Computed values

compound	symmetry	system	measured	functional	remark	result
pyrite-type zinc peroxide	-	-	ZnO2 (Pa-3): band gap = 4.6 eV (nanostructure, optical absorption)	RS-DDH	-	computed band gap 5.46 eV
TaNbCu₃Al₃	No. 99	-	-	HSEsol	-	bulk modulus 150 GPa
Ta₁₀ZrV	No. 12	-	-	PET-OMat-S (machine-learned potential)	-	shear modulus (Hill average) 28.71 GPa; Young's modulus (Hill average) 81.56 GPa; highest zone-centre vibration of the computed cell 182.9 cm⁻¹; energy of mixing from Ta5V and Ta5Zr in the Cmmm structure 16.70 meV/atom; Poisson's ratio (Hill average) 0.420; longitudinal speed of sound in a polycrystal 3.752 km/s
ordered LiAlSe₀.₅S₁.₅	No. 5	-	-	GGA-PBEsol	-	bulk modulus 45 GPa
ordered Mg₀.₅Zn₀.₅Hf	No. 99	-	-	r2SCAN+SOC	-	volume 19.9 Å³/atom
BaMgCuAs2	I-4m2	-	-	HSE	doubtful: it relaxed to a cell whose proportions differ from the given one's by over 8%	computed band gap 0.00 eV
In₄BAs₂PSb₂	No. 8	(001) biaxial strain, ε = -0.8%	-	HSE	-	volume 26.4 Å³/atom
AgTi₄	No. 139	-	-	EAM (force field)	-	volume 17.9 Å³/atom
Sc₂InYN₄	No. 12	-	-	GGA-PBEsol	-	formation energy -1.44 eV/atom
CaZnP	No. 12	under uniaxial strain of +3% in the [010] direction	-	HSE	-	computed smallest direct gap 1.208 eV; energy relative to the unstrained cell 4.444 meV/atom; uniaxial stress, positive in tension 2.123 GPa
TaCuAl4	P4/mmm	-	-	LDA	-	density of states within about 0.2 eV of the Fermi level 0.510 states/eV per atom
W₅Mo₄	No. 139	under 5 GPa pressure	-	EAM (force field)	-	volume 15.6 Å³/atom
HgHfI6	R-3	-	-	GGA-PBEsol	-	elastic constant C13 13.46 GPa; elastic constant C33 40.82 GPa; elastic constant C44 5.08 GPa; Poisson's ratio (Hill average) 0.352; longitudinal speed of sound in a polycrystal 2.104 km/s; transverse speed of sound in a polycrystal 1.005 km/s
BaLaSi₂Ge₂	No. 164	same cell size and shape as BaLaAl₂Ge₂	-	GGA-PBEsol	-	resistivity from phonons at 300 K (in the basal plane) 46.95 μΩ cm; resistivity from phonons at 300 K (along c) 119.3 μΩ cm; electron-phonon coupling constant λ 1.184; electrons' mean free path at 300 K 2.794 nm
Ba₂AlAu	No. 38	-	-	GGA-PBEsol	-	lowest optical phonon at the zone centre (negative if imaginary) 28.65 cm⁻¹; electron-phonon coupling constant λ 0.903; electrons' mean free path at 300 K 2.804 nm
Y₃NiIn₂Al₃	No. 189	-	-	GGA-PBEsol	-	lowest optical phonon at the zone centre (negative if imaginary) 101.3 cm⁻¹; resistivity from phonons at 300 K (in the basal plane) 24.90 μΩ cm; resistivity from phonons at 300 K (along c) 54.87 μΩ cm; electron-phonon coupling constant λ 0.187; electrons' mean free path at 300 K 10.52 nm